MEAM (force field) gives MoPt2-type VPt2 [Immm] (-2.25% biaxial strain in the (010) plane) a lowest optical phonon at the zone centre (negative if imaginary) of 112.7 cm⁻¹.
HSE06+D3(BJ) gives CdI2-type NiO2 a calculated band gap of 2.35 eV.
AM05 gives Y2PdAuAl4 [Amm2] (remark: doubtful: it includes the strain energy of another functional's geometry) a formation energy of -0.75 eV per atom.
DFT (r2SCAN) predicts that Ba2NiZnAs2 [P-6m2] (remark: doubtful) has a resistivity from phonons at 300 K (in the basal plane) of 78.44 μΩ cm, a resistivity from phonons at 300 K (along c) of 663.5 μΩ cm, an electron-phonon coupling constant λ of 1.066 and an electrons' mean free path at 300 K of 2.999 nm.
DFT (LDA) predicts that O [Cmcm] (pressure: 6 GPa) has a volume of 9.0 Å³ per atom.
PET-OMat-S (machine-learned potential) predicts that Ti2Al3Ag3 [Pm] (remark: doubtful: the cell and its end members may not have kept one structure) has an energy of mixing from TiAg3 and TiAl3 in the P63/mmc structure of -82.59 meV/atom.
DFT (r2SCAN) predicts that LiF [P63/mmc] (remark: without LO-TO splitting) has a highest zone-center phonon of 452 cm⁻¹. Experimentally, LiF (Fm-3m) has a highest zone-centre phonon of 305.2 cm⁻¹.
DFT (r2SCAN) predicts that SrCoO6I [P312] has a lowest optical phonon at the zone centre (negative if imaginary) of 126.6 cm⁻¹.
rVV10 gives ZrTi2Te6 [P-31m] an elastic constant C33 of 46.53 GPa, an elastic constant C44 of 14.82 GPa and a Poisson's ratio (Hill average) of 0.259.
BLYP predicts that MgZn4 [I4/m] has a volume of 17.7 Å³ per atom.
DFT-PBEsol predicts that CdSe [P42/mnm] (remark: doubtful) has a static dielectric constant of 10.3. Experiment gives CdSe (P63mc) a static permittivity of 9.7 (low frequency).
DFT-PBEsol gives HfTa4 [C2/m] (remark: without LO-TO splitting) a highest zone-center phonon of 139 cm⁻¹.
DFT-PBEsol gives Cs2Au2TiS4 [C222] a volume of 26.1 Å³ per atom.
DFT-PBEsol gives La2O2Te [P-3m1] (remark: without LO-TO splitting) a highest zone-center phonon of 380 cm⁻¹.
DFT-PBEsol gives Ba3Bi2 [P-3m1] a lowest optical phonon at the zone centre (negative if imaginary) of 48.52 cm⁻¹.
PET-OMat-S (machine-learned potential) gives RbNaLi2Te2 [P4mm] an elastic constant C11 of 33.62 GPa, an elastic constant C12 of -1.74 GPa, an elastic constant C13 of -2.74 GPa, an elastic constant C33 of -2.95 GPa and an elastic constant C44 of 5.80 GPa.
PET-OMAD-S (machine-learned potential) predicts that SrIrGe2 [R-3m] (biaxially strained by +0.75% in the (0001) plane) has an energy relative to the unstrained cell of 1.618 meV/atom and a mean in-plane stress, positive in tension of 1.666 GPa.
DFT (r2SCAN) predicts that Mg4NbVAs6 [Cm] (remark: without LO-TO splitting) has a highest zone-center phonon of 304 cm⁻¹.
DFT-PBEsol gives Li2CdZnP2 [R3m] a formation energy of -0.49 eV per atom.
DFT-PBEsol predicts that NbNiSn [F-43m] has an elastic Debye temperature of 367.2 K.
hybrid DFT (HSE06) predicts that γ-TiAl [P4/mmm] has a volume of 16.0 Å³ per atom.
DFT (r2SCAN) gives GeTiO4 [Cc] (remark: without LO-TO splitting) a highest zone-center phonon of 1023 cm⁻¹.
DFT (r2SCAN) predicts that NbPt2Zn3 [P4/mmm] has a density of states within about 0.2 eV of the Fermi level of 0.296 states/eV per atom, a Drude plasma energy (mean over directions) of 4.849 eV, a Drude plasma energy (in the basal plane) of 5.022 eV, a Drude plasma energy (along c) of 4.484 eV, a resistivity times mean free path, ρλ (mean over directions) of 16.34 10⁻¹⁶ Ω m² and a resistivity times mean free path, ρλ (in the basal plane) of 14.92 10⁻¹⁶ Ω m².
B1WC predicts that In3GaSe2S2 [Cm] has a calculated smallest direct gap of 2.246 eV.